1. Cs2AgSbCl6 double perovskite in Fm-3m: DFT (PBEsol) atomic volume 29 Å³ per atom; vs measured: volume 30.32 Å³/atom (213 K, diffraction)
2. CrFeCo2N4 in Cm, biaxially strained by -0.5% in the (001) plane: DFT (PBEsol) atomic volume 9 Å³ per atom
3. BaTiO3 in Amm2: DFT (PBEsol) atomic volume 13 Å³ per atom; vs measured: volume 12.85 Å³/atom (diffraction)
4. CuPt-ordered InGaP2 in R3m: DFT-LDA atomic volume 22 Å³ per atom
5. NbVP2 in Imm2: DFT (PBE) atomic volume 15 Å³ per atom
6. Zr2VRu3Si3 in Amm2: SevenNet-0 (machine-learned potential) atomic volume 15 Å³ per atom
7. BaBeSe2 in P3m1: DFT (PBE) atomic volume 30 Å³ per atom
8. HgMgSeTe in R3m: TPSS atomic volume 32 Å³ per atom
9. AuGaNBr in R3m: PET-OMAD-S (machine-learned potential) atomic volume 17 Å³ per atom
10. MoSb in P-6m2: PET-MAD-S 1.6 (machine-learned potential) atomic volume 20 Å³ per atom
11. NaSrP in P-62m: DFT (PBE) atomic volume 26 Å³ per atom
12. MgLa2BiO6 in R-3: DFT (PBE) atomic volume 15 Å³ per atom
13. cubic perovskite CsPbBr3: DFT (PBE) atomic volume 43 Å³ per atom; vs measured: volume 40.45 Å³/atom (diffraction)
14. Sr3SeTe2 in P-6m2: PET-OMat-S (machine-learned potential) atomic volume 36 Å³ per atom
15. In2AlN3 in P3m1: SevenNet-0+D3(BJ) (machine-learned potential) atomic volume 14 Å³ per atom
16. Zn2InAl3O8 in Cm, -4.5% biaxial strain in the (010) plane: DFT (PBE) atomic volume 10 Å³ per atom
17. Li2NiHfS4 in P2/m: DFT (PBEsol) atomic volume 16 Å³ per atom
18. ordered Mg0.25Zn0.75O in Cm, at p = 5 GPa: revPBE atomic volume 12 Å³ per atom
19. LaPd5 in P6/mmm: DFT (PBE) atomic volume 19 Å³ per atom; vs measured: volume 17.97 Å³/atom (diffraction)
20. MgCu3S2Se2 in P3m1: PET-OMAD-S (machine-learned potential) atomic volume 20 Å³ per atom
21. YGa2AlAs4 in Pm: MACE-MPA-0 (machine-learned potential) atomic volume 26 Å³ per atom
22. BiNiO3 in R3c: DFT (PBEsol) atomic volume 11 Å³ per atom
23. rock-salt AgCl in Fm-3m: DFT (PBE) atomic volume 22 Å³ per atom; vs measured: volume 21.33 Å³/atom (diffraction)
24. PbSnI4 in R-3m: r2SCAN+rVV10 atomic volume 42 Å³ per atom